Calculated properties

Compound	Space group	System	Method	Result	measured
cubic spinel ZnGa2O4	-	temperature: 300	Boltzmann equation in the hybrid HSE06	average κ_L at 300 K (HSE06, BTE) 23.43 W/mK; smallest principal value of the HSE06 BTE lattice thermal conductivity tensor at 300 K 23.43 W/mK; ratio of κ_L along the most conductive direction to that along the least conductive at 300 K (Boltzmann transport, HSE06) 1.00; average fractional linewidth Γ/ω at T = 300 K from the HSE06 phonon BTE 1.59 %; κ_C/(κ_P + κ_C) at 300 K (phonon BTE, HSE06) 3.15 %	thermal conductivity 22.1 W/(m K) (single crystal, 295 K, laser flash diffusivity)
Sr2YNbO6	P21/c, no. 14	(10-1) slab	r²SCAN+rVV10	surface energy 1.4 J m-2	-